Simulation summary

hexagonal close-packed Pb
functional: WC
D(E) averaged from about 0.2 eV below to about 0.2 eV above E$_{F}$: 0.536 states/eV per atom

h-BN [P63/mmc], +2% uniaxial strain along [11-20]
functional: LDA
atomic volume: 8.9 Å³ per atom
measured: unstrained BN (P63/mmc): volume 9.04 Å³/atom (diffraction)

H8 Hf1 Ti1 V4 [I$\bar{4}$], 8 GPa
functional: r²SCAN
atomic volume: 7.5 Å³ per atom

NbW3C4 [Imm2], -3% biaxial strain in the (100) plane
functional: PBE
d$_{max}$ from C to its first coordination shell: 2.229 Å
ε$_{zz}$ (z normal to the (100) plane): 2.254 %

FeCoB2 [Pmn21], +1% biaxial strain in the (001) plane
functional: PBEsol
magnetic moment: 0.28 μB/atom

Ge1 Tl1 Zn1 [P6$_{3}$mc]
functional: r²SCAN
remark: doubtful: it includes the strain energy of another functional's geometry
heat of formation: 0.24 eV atom⁻¹

In3 Sb1 [Pmm2], -3.6% (100) biaxial strain
functional: LDA
atomic volume: 24.8 Å³ per atom

Mo1 O9 W2 [Cmmm]
functional: PET-MAD-S 1.6 (machine-learned potential)
remark: without LO-TO splitting
highest phonon wavenumber at q = 0 (without LO–TO splitting): 925 cm^-1

VW [Cmmm], -2% biaxial strain in the (001) plane
functional: PBEsol
D(E$_{F}$): 0.860 states/eV per atom
mean Fermi speed: 5.228 10⁵ m/s
energy relative to the unstrained structure: 14.17 meV/atom
average in-plane stress (tensile positive): -8.197 GPa

As4 Cd1 Ge1 P2 [P$\bar{6}$m2], 3 GPa
functional: PBE+D3(BJ)
atomic volume: 18.1 Å³ per atom

half-Heusler HfCoBi [F-43m]
functional: PBEsol
atomic volume: 19.0 Å³ per atom

S3 W1 [Cmce]
functional: LAK
remark: doubtful: it includes the strain energy of another functional's geometry
heat of formation: -0.42 eV atom⁻¹

PbSbO3 [Fm-3m]
functional: r²SCAN
remark: doubtful: the gap is so narrow that the bands may be inverted
directionally averaged hole effective mass (harmonic mean): 0.532 mₑ

ordered Ga$_{0.5}$Al$_{1.5}$O$_{3}$ [R$\bar{3}$]
functional: PBE
cell length a: 4.926 Å
c lattice constant: 13.69 Å
mass density: 4.271 g/cm^3
average nearest-neighbor distance: 1.879 Å

Zn2SSe [P3m1], +1% biaxial strain in the (0001) plane
functional: HSE06
computed energy gap: 2.53 eV

Co1 Ir1 Ru1 [Imm2], uniaxial strain ∥ [001]: -2.4%, transverse dimensions constant
functional: PBE
magnetic moment: 0.25 μB/atom

Cd2SeTe [P3m1]
functional: PBE0@PBE
computed energy gap: 1.66 eV

Mo3 Nb1 S3 Se2 Te3 [Pm]
functional: PBE+D3(BJ)
minimum first-shell coordination distance d$_{min}$ of Se: 2.521 Å
d$_{max}$ from Se to its first coordination shell: 2.542 Å

Fe [Fm$\bar{3}$m], +1.6% (001) biaxial strain
functional: PBE
remark: doubtful
atomic volume: 10.6 Å³ per atom
measured: unstrained Fe (Im-3m): volume 11.64 Å³/atom (10 K, diffraction)

Nb1 Sb2 Se8 Ta1, 2D slab
functional: PBEsol
heat of formation: -0.48 eV atom⁻¹

Al1 Cr4 Cu1 S8 [F$\bar{4}$3m], +2% biaxial (111) strain at constant perpendicular cell length
functional: PBEsol
maximum atom-resolved spin moment: 2.882 Bohr magnetons
energy relative to the unstrained structure: 8.931 meV/atom
average in-plane stress (tensile positive): 4.322 GPa
measured: unstrained Al1 Cr4 Cu1 S8 (F-43m): ordered moment 2.2 μB (for Cr, 2 K, powder neutron diffraction)

thortveitite-type Mg$_{2}$As$_{2}$O$_{7}$ [C2/m]
functional: PBE
mass density: 3.813 g/cm^3
average nearest-neighbor distance: 1.777 Å
cell length a: 6.614 Å
cell parameter along the b axis: 8.675 Å
c lattice constant: 4.842 Å
β angle of the conventional unit cell: 103.3 °
measured: density 3.982 g/cm³ (thortveitite type, directly measured density), a = 6.567, b = 8.524, c = 4.739 Å (X-ray diffraction, on the paper's own axes)

B2 NiAl [Pm-3m]
functional: r²SCAN
atomic volume: 11.7 Å³ per atom
measured: volume 11.96 Å³/atom (diffraction)

Ni3Sn2Bi2 [Cm], +3% uniaxial strain along [100]
functional: RPBE
computed energy gap: 0.00 eV